crystal & space group & system & theory & remark & calculated bandgap [eV] & experiment \\
\hline
Ge-III & - & +3% biaxial strain in the (001) plane, other dimensions held & LAK & - & 0.41 & - \\
orthorhombic F1 Nb1 O2 & Imma & - & AM05 & - & 1.97 & F1 Nb1 O2 (alloy, Pm-3m): band gap 3.2 eV \\
monoclinic F8 Sn2 Zr1 & C2/m & +1.2% biaxial strain in the (001) plane & hybrid DFT (HSE06) & - & 5.05 & - \\
zinc-blende ZnSe & F-43m & - & DFT (r2SCAN) & - & 1.87 & band gap 2.7 eV (zincblende, 298 K) \\
tetragonal Al5 Ga1 Sn1 & P4/mmm & on the lattice of Mg5GaSn & DFT-PBEsol & - & 0.00 & - \\
triclinic Ga3 Hf2 N3 Zr4 & P1 & - & hybrid DFT (HSE06) & - & 0.00 & - \\
monoclinic S1 Sb3 Sc1 Te5 & Pm & - & DFT (LDA) & - & 0.32 & - \\
rhombohedral Mg1 O2 Zn1 & R3m & +3.6% biaxial strain in the (10-10) plane & r2SCAN0 & - & 4.18 & Mg0.5Zn0.5O (alloy): band gap 4.5 eV (film, metastable solid solution) \\
monoclinic Ni1 O4 W1 & P2/c & - & r2SCAN+rVV10 & not the ground state & 1.67 & band gap 2.97 eV (wolframite) \\
Mn2CoGa & P4mm & on the lattice of Mn2CoAl & SCAN & - & 0.00 & unstrained Mn2CoGa (F-43m): band gap 0 eV (metallic, no gap) \\
rhombohedral K3 Se1 Ta1 Te3 & R3m & +1.6% uniaxial strain along [1-100] & hybrid DFT (HSE06) & - & 2.04 & - \\
cubic Li1 Pb1 Pt1 Y1 & F$\bar{4}$3m & on the lattice of LiYPtSn & B3LYP & - & 1.40 & - \\
monoclinic Br6 Ca1 Pb2 & C2/m & - & r2SCAN50 & - & 6.49 & - \\
hexagonal Ga1 N6 Sc3 Y2 & P$\bar{6}$m2 & - & SCAN & - & 1.55 & - \\
Rb4AuI3 & Cmmm & - & AM05 & - & 3.45 & - \\
tetragonal Al1 K1 O4 Si1 & I$\bar{4}$ & - & SOGGA11 & - & 4.60 & - \\
tetragonal Al1 In1 Sn2 & P4/mmm & - & SCAN & - & 0.00 & - \\
InAl2As2Sb & Cm & - & PBE0+SOC & - & 1.29 & - \\
GeSiO4 & Cmmm & -1% biaxial strain in the (001) plane & HSEsol & - & 5.34 & - \\
hexagonal Al1 Ga1 In2 O6 & P$\bar{6}$m2 & - & PBE0-1/3 & - & 5.02 & - \\
rhombohedral Bi4 Rh4 S1 Se3 & R3 & +0.8% uniaxial strain along [11-20] & GW (G0W0@PBEsol) & - & 0.62 & - \\
orthorhombic As1 Mo2 P1 & Pmc2$_{1}$ & - & hybrid DFT (HSE06) & - & 0.00 & - \\
cubic Nb3 O8 W1 & Pm$\bar{3}$m & +2.4% uniaxial strain along [111], other dimensions held & hybrid DFT (HSE06) & - & 0.00 & - \\
monoclinic Ca4 Se5 Sr2 Te1 & C2 & +3.38% shear strain between [100] and [010] & evGW0@r2SCAN & - & 3.70 & - \\
Ca2PtAu3 & R-3m & - & hybrid DFT (HSE06) & - & 0.00 & - \\
monoclinic Al1 Ge1 Si2 & Cm & - & hybrid DFT (HSE06) & - & 0.00 & - \\
orthorhombic Al3 Ga1 P3 Sb1 & Amm2 & - & DFT (r2SCAN) & - & 0.73 & - \\
L21 Co$_{2}$FeSn & - & - & HSE12s & - & 0.00 & - \\
tetragonal Mg1 S1 & P4$_{2}$/mnm & on the lattice of MgSe & r2SCAN+SOC & - & 3.39 & - \\
orthorhombic Al2 B2 Ga1 N5 & Imm2 & - & r2SCAN0 & - & 5.11 & - \\
orthorhombic Cr1 Nb3 V2 & Cmmm & +3.6% biaxial strain in the (001) plane, other dimensions held & DFT-PBEsol & - & 0.00 & - \\
tetragonal Cu1 Ir2 Ti1 & I4/mmm & - & DFT (r2SCAN) & - & 0.00 & - \\